Computed values

Crystal, Space group, Case, Method, Remark, Result, experimental value
CuAu2Pt3, C2/m, -, PET-MAD-S 1.6 (machine-learned potential), without LO-TO splitting, highest phonon wavenumber at q = 0 (without LO–TO splitting) 197 cm-1, -
alpha-LiFeO2-type InLiO2, -, "(001) facet, 9.3 Å thick", HSE06@PBE, -, calculated Eg (direct) 3.202 eV, -
ordered Al0.75In0.25, I4/mmm, "(100) facet, 6.3 Å thick", r²SCAN, doubtful: it includes the strain energy of another functional's geometry, surface formation energy 0.75 J/m2, -
Zr3Si3N8, R-3m, -, LDA, -, average volume per atom 10.8 Å³ per atom, -
orthorhombic PtSi, Pnma, -, PET-OMAD-S (machine-learned potential), -, ΔHf -0.74 eV/atom, formation enthalpy -0.62 eV/atom (298.15 K)
Ga3SbS4, I4/mmm, "neutral S-on-Ga antisite (site 1 of 2), 32-atom cell", GGA-PBE, -, mean radial displacement of the defect's first coordination shell (positive outward) 0.159 Å; largest atomic shift in the host crystal 0.316 Å, -
CuS2, Pa-3, -, MS2, -, density of states N(E) averaged over approximately EF ± 0.4 eV 0.508 states/eV per atom, -
HfTiGe2, Amm2, "(010) surface, 7.6 Å film", GGA-PBEsol, -, density of states N(E) averaged over approximately EF ± 0.2 eV 0.769 states/eV per atom, -
Na2Re2AsP, P4mm, "S substituting for P, under +3% of biaxial strain in the (001) plane, 1 in 4", GGA-PBE, -, lattice constant a 4.085 Å; cell parameter along the c axis 7.017 Å; mean distance between the dopant and its 4 nearest neighbours 2.420 Å; relative variation of the volume per atom -0.209 %, -
ordered Sn0.25Si0.75, R-3m, "neutral missing Si atom (v_Si) (next to 3 Si and 1 Sn), cell size N_atoms = 32", GGA-PBEsol, doubtful: a label or description may not fit the structure that was computed, density of states N(E) averaged over approximately EF ± 0.4 eV 0.185 states/eV per atom, -
IrTiSi2, P21/m, "(100) facet, 9.2 Å thick", GGA-PBEsol, -, average nearest-neighbor distance ⟨dNN⟩ 2.426 Å; separation of the film's two opposite outermost atomic planes 7.264 Å; minimum distance between any two atoms 2.350 Å, -
Al5CuAg4, P-6m2, "Cd substitutional on Ag (Cd_Ag) (site 1 of 2), 25% Cd doping", PBE+D3(BJ), -, density of states N(E) averaged over approximately EF ± 0.4 eV 0.290 states/eV per atom, -
BiGaZr2, Amm2, -, PET-OMAD-S (machine-learned potential), without LO-TO splitting, highest phonon wavenumber at q = 0 (without LO–TO splitting) 210 cm-1, -
Al2Se2ClBr, Pmm2, "Te substituting for Br, under -1.2% of biaxial strain in the (001) plane (on the ordered crystal's own axes), 1 in 4", HSE, -, calculated width of the largest electronic gap close to EF 1.227 eV; calculated energy separation between the highest filled and lowest empty states 0.000 eV; net spin magnetisation per cell 0.999 μ_B; maximum site-projected spin moment 0.480 μ_B, -
Sn3Se2Te, Immm, "(100) facet, 8.7 Å thick", TPSS, -, ionization potential 4.35 eV, -
β-quartz GeO2, -, -, GGA-PBEsol, -, average ε∞ 2.776; static refractive index n(0) averaged over directions 1.666; signed birefringence (nε − nω) 0.011, "GeO2 (P42/mnm): electronic permittivity 4.4 (along c); GeO2 (hexagonal, P3121): size of the birefringence 0.04; GeO2 (quartz, P3121): refractive index 1.735"
WCrTi2C4, R-3m, -, GGA-PBE, doubtful: the cell and its end members may not have kept one structure, enthalpy of mixing ΔH_mix from the R-3m end members TiCrC2 and TiWC2 8.358 meV atom⁻¹, -
ordered W0.5Mo0.5, Cmmm, "(010) facet, 13.5 Å thick", MACE-MPA-0 (machine-learned potential), -, surface formation energy 3.03 J/m2, -
MoTiN2O2, C2/m, -, MACE-MPA-0 (machine-learned potential), -, Voigt–Reuss–Hill shear modulus 39.50 GPa; Hill Young's modulus EH 106.6 GPa; Poisson's ratio (Voigt–Reuss–Hill average) 0.350; polycrystalline P-wave velocity 6.355 km/s; S-wave velocity of the polycrystalline material 3.055 km/s; elastic-constant Debye temperature TD 431.3 K, -
InGaAlPAs2, Cc, -, GGA-PBEsol, -, me* 0.07 mₑ, -
Zr6CN5, C2/m, -, MACE-MPA-0 (machine-learned potential), -, bulk modulus B 249 GPa, -
ordered MgSn0.5Si0.5N2, I-4, "(100) facet, 9.5 Å thick", GGA-PBE, -, ionization potential 5.32 eV, -
Bi2Te3, R-3m, "ultrathin sheet, 3L", PBE+D3(BJ), -, average nearest-neighbor distance ⟨dNN⟩ 3.096 Å; height difference Δz between the highest and lowest atoms 27.80 Å; average layer spacing d_avg 10.13 Å, -
W2Mo2STe7, Pm, -, PBE+D3(BJ), -, average layer spacing d_avg 13.17 Å, -